At the r2SCAN+rVV10 level, ordered In₀.₂₅Al₀.₇₅Sb (space group #160) shows a calculated Eg^dir of 1.165 eV.

At the HSE06 hybrid DFT level, Mg3Hf2TiIr3Ga3 (space group Imm2) (+3.6% biaxial strain in the (001) plane, other dimensions held) shows a calculated Eg^dir of 1.447 eV.

According to r2SCANh, RbK2LaCl6 (space group R3) (+1.5% uniaxial strain along [0001]) has a calculated Eg^dir of 6.723 eV.

At the DFT-LDA level, In₂AlPAs₂ (space group #156) shows a calculated Eg^dir of 0.309 eV.

At the HSE06 hybrid DFT level, R-Nb2O5 (space group C2/m) (-2% uniaxial strain along [001]) shows a calculated Eg^dir of 4.434 eV, a ΔE vs. the undeformed cell of 3.854 meV per atom and a tension-positive uniaxial stress of -4.681 GPa. Experimentally, unstrained Nb2O5 (orthorhombic, Pbam) has a band gap of 3.5 eV.

At the HSE06 hybrid DFT level, Tl₂SiSe₃ (space group #2) (-2.4% biaxial strain in the (001) plane, other dimensions held) shows a calculated Eg^dir of 2.433 eV, a ΔE vs. the undeformed cell of 2.938 meV per atom and an average in-plane stress (tensile positive) of -0.701 GPa.

At the r2SCAN meta-GGA level, Bi₂ScAlO₆ (space group #146) (+0.75% biaxial strain in the (0001) plane) shows a calculated Eg^dir of 3.524 eV.

According to rev-vdW-DF2, h-BN (space group P63/mmc) has a calculated Eg^dir of 4.557 eV. In experiments on BN (hexagonal (layered), P63/mmc), the smallest direct gap is 6.42 eV (film, 300 K, photocurrent excitation spectroscopy).